DFT results

In the lab, Al2O3 (R-3c) shows a volume of 8.50 Å³/atom (diffraction). When Al2O3 (space group Pbcn) is calculated with DFT-r2SCAN, the average volume per atom is 8.3 A^3/atom.
We ran DFT-r2SCAN on Mn3Co (space group Cmcm) and found that its average volume per atom is 12.9 A^3/atom.
We ran DFT-r2SCAN on HfFeGe2 (space group Pbam) and found that its average volume per atom is 15.5 A^3/atom.
When Ca5Ta4O15 (space group P-3c1) is calculated with DFT-r2SCAN, the average volume per atom is 12.4 A^3/atom.
When BaPd2BiSb (space group P21/m) is calculated with r2SCAN+rVV10, the average volume per atom is 25.0 A^3/atom.
When BiMoO4 (space group Cmcm) is calculated with DFT-r2SCAN, the average volume per atom is 13.5 A^3/atom.
When Sc2O3 (Ia-3) is measured, the volume is 11.89 Å³/atom (296 K, diffraction). We ran DFT-r2SCAN on scandium(III) oxide (Sc2O3) (space group R-3c) and found that its average volume per atom is 11.7 A^3/atom.
We ran r2SCAN+U on Zn2MnPd2O8 (space group C2/m) and found that its average volume per atom is 10.9 A^3/atom.